Computed values

RuCaN3 (Cmcm)
functional: TM
remark: doubtful: it includes the strain energy of another functional's geometry
formation energy: -0.13 eV/atom

TiPt (P2_13)
functional: DFT-r2SCAN
formation energy: -0.87 eV/atom

LaPtSbO6 (P-31c)
functional: DFT-r2SCAN
formation energy: -2.02 eV/atom

NiCo3Lu2Si4 (Ibam), Ibam ordering, 50% unlike pairs
functional: BEEF-vdW
remark: doubtful: it includes the strain energy of another functional's geometry
formation energy: -0.75 eV/atom

Nb10Ge7 (P-31m)
functional: DFT-PBEsol
formation energy: -0.54 eV/atom

GaNi2Ti (P4/mmm)
functional: DFT-PBEsol
formation energy: -0.45 eV/atom
experimental value: GaNi2Ti (Fm-3m): formation enthalpy = -170 kJ/mol (give or take 0.023, by high-temperature direct reaction calorimetry)

Fe3B (I-42m)
functional: SOGGA
remark: doubtful: it includes the strain energy of another functional's geometry
formation energy: -0.28 eV/atom

AlGaPd2Sr (I-4m2)
functional: MACE-MPA-0 (machine-learned potential)
formation energy: -0.70 eV/atom